| Formula | Space group | Case | measured | Functional | Remark | Result |
|---|---|---|---|---|---|---|
| Si: silicon with 2 Si added, structure 943310 | - | - | - | PBEsol | - | relative energy (starting structure = 0) -1.71 eV |
| Cs<sub>2</sub>CaMgCl<sub>6</sub> | Fm-3m | - | - | r²SCAN+rVV10 | - | stabilisation energy of the self-trapped hole relative to the delocalised hole 0.72 eV; self-trapped hole (STH) level above E<sub>v</sub> 2.32 eV |
| TiSnO<sub>3</sub> | I4/m | - | - | DFT (r2SCAN) | - | mass per unit volume 4.95 g/cc; formation energy with respect to competing phases 51 meV atom⁻¹; crystal binding energy relative to isolated atoms 5.80 eV/atom |
| rhombohedral Pb<sub>3</sub>(PO<sub>4</sub>)<sub>2</sub> | - | - | - | r²SCAN+rVV10 | - | elongation of the Wulff shape 1; flatness of the equilibrium crystal habit 1.37; ⟨γ⟩_Wulff 0.52 J/m²; E<sub>f</sub> of a 5 nm nanoparticle -2.044 eV/atom |
| Si, doped with 10^16.95 cm⁻³ Zn, grown at 1100 °C | - | - | - | r²SCAN | in holes, at the solubility limit | log10 doping limit (cm⁻³) 16.90 |
| LiSr2Cu3Se4 | P21/m | interstitial H | - | r²SCAN+rVV10, against HSE06's band edges | - | donor energy level below the bottom of the conduction band 1.56 eV; acceptor level above the VBM 0.97 eV; deepest defect transition level, from the nearer of the VBM and CBM 0.91 eV |
| OsPtSi(201) | Pnma | - | - | DFT (r2SCAN) | - | surface energy γ 2.21 J/m² |
| AuCu3-type ThSn<sub>3</sub>(111) | - | - | - | DFT (PBE) | - | work function 3.84 eV |
| VO(AsO<sub>4</sub>) | C2 | - | - | r²SCAN+rVV10 | - | net magnetization 0.00 μB/atom |
| BaCuN | I4/mmm | - | BaCuN (C2/c): volume 20.67 Å³/atom (diffraction) | r²SCAN+rVV10 | - | mean atomic volume 20.2 A^3/atom |
| YBiO4 | P4/nbm | - | - | r²SCAN+rVV10 | - | E<sub>f</sub> -2.28 eV/atom |
| Nb2Mo2O11 | C2/m | (001) surface | - | band alignment in G0W0 (on r²SCAN's bands) | - | IP (G0W0, most stable surface) 9.58 eV; E<sub>vac</sub> − E<sub>CBM</sub> (G_0W_0) 5.88 eV |
| La3CuBeS6 | P63 | - | - | DFT (r2SCAN) | - | shear elastic modulus 20 GPa; modulus of elasticity 53 GPa |
| LaBiO<sub>2</sub>Cl<sub>2</sub> | P2<sub>1</sub>/m | - | - | DFT (r2SCAN) | - | calculated VBM–CBM gap 4.26 eV |
| β-Li<sub>2</sub>BeSiO<sub>4</sub> | - | neutral Va<sub>Si</sub> center | - | DFT (r2SCAN) | - | ΔM<sub>tot</sub> per vacancy 0.00 μB |
| ordered Na<sub>1.5</sub>Li<sub>0.5</sub>SiO<sub>3</sub>(100) | P2<sub>1</sub> | - | - | r²SCAN+rVV10 | - | surface energy γ 1.08 J/m² |